Simulation summary

- tetragonal La2Ag4InGa3 in P-4m2, neutral La vacancy (V_La), 30-atom supercell: HSE06 density of states within about 0.4 eV of the Fermi level 0.456 states/eV per atom
- Sc2IrCrO8 in Cmmm, neutral Ir-on-Sc antisite, 24-atom cell: mBEEF density of states within about 0.4 eV of the Fermi level 0.385 states/eV per atom, spin polarisation near the Fermi level 39.31 %, net spin moment of the cell 3.993 μB, largest spin moment on one atom 2.293 μB
- rhombohedral Ca4PdAu3Al4Ge4 in R3m: PET-MAD-S 1.6 (machine-learned potential) formation energy -0.6 eV per atom
- La2CuGa4Al3 in C222: BLYP density of states within about 0.4 eV of the Fermi level 0.332 states/eV per atom
- V5S4 in I4/m, Na substituting for V (7-fold site), 1 in 15: r2SCAN lattice constant a 9.006 Å, lattice constant c 3.230 Å, mean distance from the doped site to its 7 nearest neighbours 2.570 Å, change in volume per atom 3.717 %
- MnNiSn in P63/mmc, (11-20) surface, 6.5 Å film: r2SCAN density of states within about 0.2 eV of the Fermi level 0.560 states/eV per atom, spin polarisation near the Fermi level -27.88 %, largest spin moment on one atom 4.197 μB
- AgHg2AlS4 in I-42m, (100) surface, 14.4 Å film: HISS (remark: doubtful: it includes the strain energy of another functional's geometry) surface energy 0.4 J/m²
- PtV2Te6, substitutional As on the Te site (As_Te) (next to 1 Pt and 2 V) in a sheet, 1 out of 18: PBEsol (remark: doubtful) net spin moment of the cell 2.323 μB
- Sr2RhPd3In4 in C222, Hg substituting for In (site 2 of 3), 1 in 12: HSE06 density of states within about 0.4 eV of the Fermi level 0.410 states/eV per atom
- hexagonal CaLaNi4Ge2 in P-6m2, neutral Ca-on-La antisite defect (Ca_La), 32 atoms per supercell, pure elements as reference: PET-MAD-S 1.6 (machine-learned potential) formation energy 0.4 eV
- NbCu2 in I4/mmm, (100) surface, 5.4 Å film: vdW-DF3-opt2 density of states within about 0.2 eV of the Fermi level 1.354 states/eV per atom
- cubic PuIr2 in Fd-3m, substitutional La on the Pu site (La_Pu), 1 out of 8: PBEsol density of states within about 0.4 eV of the Fermi level 1.980 states/eV per atom, spin polarisation near the Fermi level 69.64 %, net spin moment of the cell 33.4 μB, largest spin moment on one atom 4.738 μB
- monoclinic In3Ga2P2As3 in Cm, neutral In-on-Ga antisite defect (In_Ga) (next to 3 As and 1 P), 30 atoms per supercell, pure elements as reference: r2SCAN formation energy 0.2 eV
- Mo2WPt6Cu2Ni in Amm2: rev-vdW-DF2 (remark: doubtful: it includes the strain energy of another functional's geometry) formation energy -0.3 eV per atom
- orthorhombic Sr5Pb3F in Fmmm, substitutional As on the Pb site (As_Pb) (9-fold site), 1 out of 12: HSE12s density of states within about 0.4 eV of the Fermi level 0.448 states/eV per atom
- KLiO in Cmce, (001) surface, 9.6 Å film: HSEsol electron affinity 1.7 eV
- trigonal In3Ga5Se6S2 in P3m1, neutral S-on-Se antisite defect (S_Se) (site 1 of 6), 48 atoms per supercell, pure elements as reference: optB88-vdW (remark: doubtful: it includes the strain energy of another functional's geometry) formation energy -0.5 eV
- tetragonal RbK2H2F (110) in I4/mmm, 11.2 Å thick film: LDA (remark: doubtful: it includes the strain energy of another functional's geometry) surface energy 0.2 J/m²
- hexagonal WRh3 (10-10) in P63/mmc, 4.7 Å thick film: r2SCAN density of states within about 0.2 eV of the Fermi level 1.398 states/eV per atom
- tetragonal Ga2BAs3 (100) in I-4m2, 3.8 Å thick film: HISS ionization energy 5.6 eV
- ScSbSe3, substitutional Cd on the Sb site (Cd_Sb) in a sheet, 1 out of 4: r2SCAN substitution energy -0.1 eV
- GaO in Immm: r2SCAN+rVV10 volume 13 Å³ per atom
- trigonal CsTiO6I (11-20) in P312, 5.2 Å thick film: PBEsol surface energy 0.5 J/m²
- trigonal Mg3Y3PtCuZn in P3, neutral Pt-on-Mg antisite defect (Pt_Mg), 27-atom supercell: r2SCAN+SOC density of states within about 0.4 eV of the Fermi level 0.701 states/eV per atom
- Pb6S5Te in C2/m: r2SCAN computed band gap 0.7 eV
- hexagonal GeS in P63mc, two-dimensional (2D) nanosheet, layer number N = 1: LDA (remark: doubtful) ionization energy 6.6 eV; vs observed: GeS (orthorhombic layered, Pnma): ionisation energy 5.74 eV (XPS)
- Y4AgZn in P4/mmm: vdW-DF3-opt2 (remark: doubtful: it includes the strain energy of another functional's geometry) formation energy -0.2 eV per atom
- Cr2Ta2C3 in C2/m, (110) surface, 8.6 Å film: r2SCAN density of states within about 0.2 eV of the Fermi level 0.695 states/eV per atom
- cubic Sc3MnS4 in Pm-3m: r2SCAN (remark: doubtful: the cell and its end members may not have kept one structure) energy of mixing from ScS and MnS in the Fm-3m structure -6.979 meV/atom
- CuAlSe2 in P42/m, (101) surface, 16.7 Å film: HSE12 computed smallest direct gap 3.613 eV; vs observed: bulk CuAlSe2 (chalcopyrite, I-42d): band gap 2.7 eV (direct)
- tetragonal TaIr (110) in I41/amd, 9.6 Å thick film: HSE06 computed band gap 0.0 eV
- orthorhombic SnSi2Ge3C2 in Pmm2: PET-OMat-S (machine-learned potential) formation energy 0.5 eV per atom